First-principles data

1. orthorhombic CaLaPdZn (Amm2): MACE-MPA-0 (machine-learned potential) formation energy -0.55 eV per atom
2. monoclinic Cs2HgBr3Cl (Cm): DFT (r2SCAN) formation energy -1.55 eV per atom
3. monoclinic MgNb2O2F8 (C2/m): rVV10 formation energy -3.22 eV per atom
4. hexagonal Si2CGe (P63mc): hybrid DFT (HSE06) formation energy 0.39 eV per atom
5. tetragonal TiPdNiAu (I-4m2): hybrid DFT (HSE06) formation energy -0.48 eV per atom
6. rhombohedral InGa5ScSb7 (R3m): hybrid DFT (HSE06) formation energy -0.28 eV per atom
7. CuAu-ordered copper indium disulfide (P-4m2): hybrid DFT (HSE06) formation energy -0.64 eV per atom [expt.: CuInS2 (I-42d): formation enthalpy -222 kJ/mol (give or take 0.034, from 902 to 1,110 K, by Knudsen-cell mass spectrometry)]
8. FePdP (P4/nmm): SevenNet-l3i5 (machine-learned potential) formation energy -0.60 eV per atom
9. rhombohedral LaRhF6 (R-3): DFT (r2SCAN) (remark: doubtful: it relaxed to a cell whose proportions differ from the given one's by over 8%) formation energy -3.07 eV per atom
10. hexagonal ZrNiSn (zirconium nickel stannide) (P63mc): MACE-MPA-0 (machine-learned potential) formation energy -0.63 eV per atom
11. orthorhombic Sc4Bi2AsTe (Cmmm): DFT (r2SCAN) formation energy -1.16 eV per atom
12. trigonal RbMgAsBr6 (P312): hybrid DFT (HSE06) formation energy -1.22 eV per atom
13. rhombohedral Ga3Al4P6Sb (R3m): r²SCAN+rVV10 formation energy -0.55 eV per atom
14. Re3S5Te (Cm): BEEF-vdW formation energy -0.24 eV per atom
15. monoclinic Cs3RbAu2P2 (Pm): WC formation energy -0.55 eV per atom
16. tetragonal Zr2Ir (I4/mmm): r²SCAN+D3(BJ)+SOC formation energy -0.66 eV per atom
17. tetragonal Ca2CuSnN (P4/mmm): hybrid DFT (HSE06) (remark: doubtful: it includes the strain energy of another functional's geometry) formation energy -0.37 eV per atom
18. rhombohedral HgCuSTe (R3m): DFT (PBEsol) formation energy -0.07 eV per atom
19. tetragonal Na2Cd2F4BrCl (I4mm): DFT (PBEsol) formation energy -2.02 eV per atom
20. trigonal GaIn2BAs4 (P3m1): r²SCAN-L formation energy -0.03 eV per atom
21. tetragonal ZrNb2Al2 (P4/mbm): DFT (PBEsol) formation energy -0.30 eV per atom
22. Ta6C5 (C2/m): r²SCAN+SOC formation energy -0.76 eV per atom
23. rhombohedral MgLa2FeSe6 (R-3): DFT (r2SCAN) (remark: doubtful) formation energy -1.41 eV per atom
24. NbIr (Cmcm): MACE-MPA-0 (machine-learned potential) formation energy -0.47 eV per atom
25. TiNbMoSi6 (P2): DFT (r2SCAN) formation energy -0.51 eV per atom
26. Zr2Fe (Cmcm): DFT (LDA) (remark: doubtful: it includes the strain energy of another functional's geometry) formation energy -0.13 eV per atom
27. monoclinic ordered Mo0.25W0.75 (P2/m): MACE-MPA-0 (machine-learned potential) formation energy 0.00 eV per atom
28. orthorhombic V5Mg (Cmmm): hybrid DFT (HSE06) formation energy 0.18 eV per atom
29. Hf3ZrS2Se4Te2 (Cm): r²SCAN+D3(BJ) formation energy -1.49 eV per atom
30. cubic MoFeCoSi (F-43m): RPA@PBEsol (remark: doubtful: it includes the strain energy of another functional's geometry) formation energy -0.07 eV per atom
31. rhombohedral Zr2ZnAl3 (R-3m): SCAN (remark: doubtful: it includes the strain energy of another functional's geometry) formation energy -0.60 eV per atom
32. tetragonal ordered Zn0.25Hg0.75Se (I-42m): DFT (PBEsol) formation energy -0.32 eV per atom